MgCdZn4Te6 (Pmm2) by AM05 → calculated band gap 1.15 eV
In3GaSe3S (Cm) by r2SCAN+rVV10 → calculated band gap 0.97 eV
SnGeSi (Cm, no. 8) by PBEsol (remark: doubtful: it relaxed to a cell whose proportions differ from the given one's by over 8%) → calculated band gap 0.00 eV
ordered Mg0.25Cd0.75S0.75Se0.25 (P3m1, no. 156), -1.2% (0001) biaxial strain by r²SCAN → calculated band gap 1.48 eV
Ir3Te8 (R-3, no. 148) by HSE06 → calculated band gap 0.00 eV
ScLaO3 (C2/c, no. 15) by PBEsol → calculated band gap 3.97 eV [observed: ScLaO3 (Pnma): band gap = 6.0 eV (onset of optical conductivity)]
La6Cu3Ni (Amm2, no. 38), -0.5% uniaxial strain parallel to [010] by HSE12s+SOC → calculated band gap 0.00 eV
BAl6N6As (R3m, no. 160) by HSE06 → calculated band gap 0.00 eV
Ir2Ni (P-3m1), +2% uniaxial strain along [11-20], other dimensions held by r²SCAN → calculated band gap 0.00 eV
Ti5Nb (P-62m) by SCAN+rVV10 → calculated band gap 0.00 eV
stannite copper zinc tin selenide by TM → calculated band gap 0.00 eV [observed: Cu2ZnSnSe4 (kesterite, I-4): band gap = 1.0 eV (approximate value)]
Zr2Ta2Rh (I4/mmm, no. 139) by TM → calculated band gap 0.00 eV
Al2BP3 (I-4m2, no. 119) by HSE06 → calculated band gap 1.63 eV
rock-salt sodium bromide by HSE06 → calculated band gap 5.34 eV [observed: band gap = 7.5 eV (rock-salt, approximate)]
Li2ScAlO4 (I-42m, no. 121) by HSE03 → calculated band gap 6.32 eV
Zr8AgAuIn2 (C2/m, no. 12), +1% (001) biaxial strain by HSE06 → calculated band gap 0.00 eV
MnBeGeSiAs4 (I-4, no. 82) by HSE06 → calculated band gap 0.62 eV
VTaGe4 (C2/m, no. 12) by PBEsol → calculated band gap 0.00 eV
SiC (carborundum) (C2/m, no. 12), -2.4% uniaxial strain parallel to [100] by PBE0 → calculated band gap 1.57 eV [observed: unstrained SiC (α, P63mc): band gap = 3.0 eV (300 K)]
BaPt5 (P6/mmm) by LDA → calculated band gap 0.00 eV
ordered AlP0.4As0.6 (I-4m2, no. 119), +2% (110) biaxial strain by PBEsol → calculated band gap 1.12 eV
K4CdAs2 (R-3m, no. 166) by LDA → calculated band gap 0.49 eV
ordered GeS0.4Se0.6 (I4/mmm, no. 139) by vdW-DF2 → calculated band gap 0.53 eV
HfNi3Zn4 (I4/mmm, no. 139), with the lattice vectors of HfTi3Zn4 by LDA → calculated band gap 0.00 eV
W3Ge (P4/mmm, no. 123) by HSE06 → calculated band gap 0.00 eV
CaPd2PSb (I4mm, no. 107) by LDA (VWN) → calculated band gap 0.00 eV
scheelite scandium orthovanadate, -2% (110) biaxial strain by r2SCAN+D3(BJ)-ATM → calculated band gap 2.53 eV [observed: unstrained ScVO4 (I41/amd): optical gap = 3.49 eV (77 K, lowest band of the luminescence excitation spectrum)]
NaTaSe2 (P-6m2, no. 187) by PBEsol → calculated band gap 0.32 eV
CrMnAl (I4mm, no. 107) by HISS → calculated band gap 0.00 eV
WSTe (P-3m1, no. 164), +0.8% (0001) biaxial strain by LDA (VWN) → calculated band gap 0.25 eV
Co2RhNi3Zn6 (Immm, no. 71) by HSEsol → calculated band gap 0.00 eV
ordered CsMg0.5Cd0.5As (P-4m2, no. 115) by HSE06 → calculated band gap 1.27 eV